With hybrid DFT (HSE06), we obtain for Pb3HgSTe3 [R3m] a volume per atom of 30.8 Å³/atom.

With DFT (r2SCAN), we obtain for AlInWO6 [P312] (+1% (10-10) biaxial strain) a strain energy of 2.763 meV atom⁻¹ and an average of the two in-plane principal stresses (tension taken as positive) of 4.176 GPa.

Calculations on beta-gallium oxide (-1.5% (010) biaxial strain) with GFN1-xTB (tight binding) yield a volume per atom of 11.0 Å³/atom. In experiments on unstrained Ga2O3 (C2/m), the volume is 10.44 Å³/atom (273 K, diffraction).

With DFT (r2SCAN), we obtain for Y3ScO6 [R-3] (uniaxially strained by +1% along [11-20]) a strain energy of 0.840 meV atom⁻¹ and an applied uniaxial stress (σ > 0 for tension) of 1.909 GPa.

Calculations on Bi4Sb2Se3 [P-3m1] with r²SCAN+D3(BJ) yield a heat of formation of -0.19 eV atom⁻¹.

With MS1, we obtain for LaYSe4 [C2/m] a heat of formation of -1.74 eV atom⁻¹.

Calculations on Sr3AuN [Pm-3m] with DFT (PBEsol) yield a bulk modulus K of 46 GPa.

With DSH, we obtain for Rb2LiYI6 [Fm-3m] a theoretical lowest direct band-gap energy E_dir of 5.341 eV.

Calculations on K2ZnSiS4 [I-4] with DD-r²SCANH yield a theoretical band-gap energy of 5.42 eV.

With r²SCAN+D3(BJ)-ATM, we obtain for MoSiGe [P3212] (+1.5% (0001) biaxial strain) (remark: doubtful: the gap is so narrow that the bands may be crossed or inverted) a theoretical band-gap energy of 0.13 eV.

With hybrid DFT (HSE06), we obtain for ScSbGa2O6 [Pcc2] a heat of formation of -2.14 eV atom⁻¹.

Calculations on In2Au3P5 [R3m] with DFT (r2SCAN) (remark: without LO-TO splitting) yield a top zone-centre optical mode of 311 cm^-1.

With PET-OMat-S (machine-learned potential), we obtain for tetragonal silver gallium sulfide (-1.5% (110) biaxial strain) a strain energy of 2.936 meV atom⁻¹ and an average of the two in-plane principal stresses (tension taken as positive) of -1.474 GPa.

With PET-MAD-S 1.6 (machine-learned potential), we obtain for copper germanium telluride [Imm2] (remark: without LO-TO splitting) a top zone-centre optical mode of 216 cm^-1.

With DFT (r2SCAN), we obtain for RhPt [P4/nmm] (remark: without LO-TO splitting) a top zone-centre optical mode of 233 cm^-1.

With hybrid DFT (HSE06), we obtain for InPO2S2 [P1] a ρ of 3.034 g/cm³, a mean nearest-neighbour distance of 1.788 angstrom, an a of 5.445 angstrom, a cell length b of 5.617 angstrom, a lattice constant c of 5.670 angstrom and a mean In-site bond distance (CN = 2) of 2.077 angstrom.